Q: What does MACE-MPA-0+D3(BJ) (machine-learned potential) give for PtSn2S3Se3 [P3m1]?
A: The formation enthalpy is -0.45 eV/atom.

Q: What does PBEsol give for Pd4CaO8 [R-3m] (ε_biax = +1.5% in the (0001) plane)?
A: The V/N is 14.0 Å³/atom.

When unstrained MoSi2 (I4/mmm) is measured, the volume is 13.42 Å³/atom (diffraction).
Task: estimate the SOGGA11 result for beta-MoSi2 [P6222] (-3% uniaxial strain along [0001]).
Answer: V/N 13.5 Å³/atom

Task: estimate the SG4 result for Ba2LaAu [Pmmn] (remark: doubtful: it includes the strain energy of another functional's geometry).
Answer: formation enthalpy -0.19 eV/atom

Task: estimate the r²SCAN result for Ni2Ge [P4/nmm] (ε_biax = +2% in the (001) plane).
Answer: cell parameter a 3.559 Å, lattice constant c 5.865 Å, ρ_calc 8.492 g/cm3, nearest-neighbor distance averaged over all atoms 2.318 Å, d_min(Ni–first shell) 2.294 Å and longest Ni bond length in the first coordination shell 2.687 Å

Task: estimate the PBEsol result for Ga3In4P3As4 [R3m] (P = 6 GPa) (remark: doubtful: the gap is so narrow that the bands may be inverted).
Answer: m_e* 0.05 m_e

Q: What does PET-OMat-S (machine-learned potential) give for Cr3HfN2 [P4mm]?
A: The incompressibility is 215 GPa.

Task: estimate the r²SCAN+rVV10 result for FeCaSrRaO6 [F-43m].
Answer: magnetic moment 0.40 Bohr magnetons per atom

Task: estimate the r²SCAN+rVV10 result for ordered Hf0.5Zr0.5S1.5Te0.5 [P3m1].
Answer: formation enthalpy -1.63 eV/atom

Q: What does rMS-RPBEl give for Bi5Ti3In [P6/mmm] (remark: doubtful)?
A: The near-Fermi-level density of states (DOS, window half-width ≈ 0.2 eV) is 0.706 states/eV per atom.

Q: What does PBEsol give for PuOs2Ge2 [I4/mmm]?
A: The magnetic moment is 1.02 Bohr magnetons per atom.

Q: What does HSE06 give for ordered Mg0.5Cd0.5InCl3 [R3]?
A: The m_e* is 0.45 m_e.

Task: estimate the r²SCAN+SOC result for ordered Hf0.5Ti0.5VSi2 [Pmmm].
Answer: formation enthalpy -0.36 eV/atom

Task: estimate the r²SCAN result for Al2ZnCu3 [Immm].
Answer: V/N 12.7 Å³/atom

Q: What does optB88-vdW give for Rh2NiGe3 [P-3m1]?
A: The near-Fermi-level density of states (DOS, window half-width ≈ 0.2 eV) is 0.534 states/eV per atom.

Q: What does DSH give for CO2 [P42/mnm] (at 6 GPa)?
A: The calculated VBM–CBM gap is 11.37 eV.

Q: What does HSE06 give for ZrSc4N5 [I4/m]?
A: The V/N is 11.4 Å³/atom.

Q: What does PBEsol give for AuAg3Ti3 [Cmmm]?
A: The V/N is 16.4 Å³/atom.

Task: estimate the PET-OMAD-S (machine-learned potential) result for Al3Ga3InSb7 [R3m].
Answer: incompressibility 47 GPa

Q: What does PBEsol give for MoN [P6_3/mmc] ([1-100] axis strained uniaxially by +1.6%)?
A: The near-Fermi-level density of states (DOS, window half-width ≈ 0.2 eV) is 0.385 states/eV per atom, the energy relative to the unstrained structure is 4.143 meV atom⁻¹ and the uniaxial stress σ (positive in tension) is 8.388 GPa.

Task: estimate the MS2 result for CuInBaS3 [Cmcm].
Answer: calculated minimum vertical band gap 0.622 eV

Task: estimate the HSE06 result for Y2Si2O7 [P21/m] (-2% biaxial strain in the (001) plane).
Answer: calculated VBM–CBM gap 7.10 eV

Q: What does r²SCAN give for C26H8F4N4S2 [P2_1/c] (P = 0.5 GPa) (remark: doubtful: the result may have an error that comes from the set-up or the analysis)?
A: The reciprocal of the direction-averaged inverse hole effective mass is 4.087 m_e.

Task: estimate the OFR2 result for ScPt5Sb [P4/mmm] (+3.6% uniaxial strain along [100], other dimensions held).
Answer: calculated VBM–CBM gap 0.00 eV